Calculated properties

Calculations on La2Pd3IrGe4 (space group P4mm) with DFT (r2SCAN) yield a density of states within about 0.2 eV of the Fermi level of 0.532 states/eV per atom.

As measured, Zn3Mn (Pm-3m) has a volume of 14.38 Å³/atom (diffraction). Calculations on Zn3Mn (space group P4/mmm, tetragonal) with PET-OMat-S (machine-learned potential) (remark: doubtful) yield a volume of 13 Å³ per atom.

Calculations on Pd2SiGe (space group P21, monoclinic) (-3% uniaxial strain along [010]) with DFT (PBE) yield a mean transverse strain of 1.921 %.

Calculations on a two-dimensional crystal of CdMgCl4 (+4% uniaxial strain in its plane, at right angles to a shortest lattice vector, other dimensions held) with hybrid DFT (HSE06) yield an ionization energy of 8.8 eV.

With PBE+U, we obtain for Be3CuO4 (space group Amm2) a magnetic moment of 0.1 μB per atom.

With DFT (PBE), we obtain for Na12Au2CuAgO8 (space group Amm2) (-2% biaxial strain in the (001) plane) a lattice constant a of 4.534 Å, a lattice constant b of 13.44 Å, a lattice constant c of 13.98 Å, a density of 3.778 g/cm³, a mean distance to the nearest neighbour of 2.124 Å and a shortest distance from O to its first shell of neighbours of 1.806 Å.

In the lab, Co2MnGa (L21, Fm-3m) at ambient pressure shows an ordered moment of 3 μB (for Mn). With DFT (PBE), we obtain for Heusler Co2MnGa (space group Fm-3m) (at 12 GPa) a density of states within about 0.2 eV of the Fermi level of 0.518 states/eV per atom, a mean Fermi velocity of 2.108 10⁵ m/s, a spin polarisation near the Fermi level of 78.06 % and a largest spin moment on one atom of 2.565 μB.

Calculations on WTa5N3 (space group Cm, monoclinic) with PET-OMAD-S (machine-learned potential) yield a volume of 13 Å³ per atom.

With SevenNet-0 (machine-learned potential), we obtain for NaSb2 (space group Fd-3m) an elastic constant C11 of 32.81 GPa, an elastic constant C12 of 35.30 GPa and an elastic constant C44 of -15.96 GPa.

With DFT (PBEsol), we obtain for Cu3Ni (space group C2/m, monoclinic) (+2.25% biaxial strain in the (001) plane) a lattice constant a of 8.474 Å, a lattice constant b of 2.562 Å, a lattice constant c of 4.238 Å, a density of 9.221 g/cm³, a mean distance to the nearest neighbour of 2.470 Å and a shortest distance from Cu to its first shell of neighbours of 2.464 Å.

In the lab, unstrained SrTiO3 (Pm-3m) shows a volume of 11.91 Å³/atom (diffraction). Calculations on cubic SrTiO3 (space group Pm-3m) (+1% uniaxial strain along [110]) with PW91 yield a volume of 12 Å³ per atom.

Calculations on AlGaMn4B4 (space group C2/m, monoclinic) (+1% biaxial strain in the (010) plane) with DFT (PBEsol) yield a magnetic moment of 0.2 μB per atom.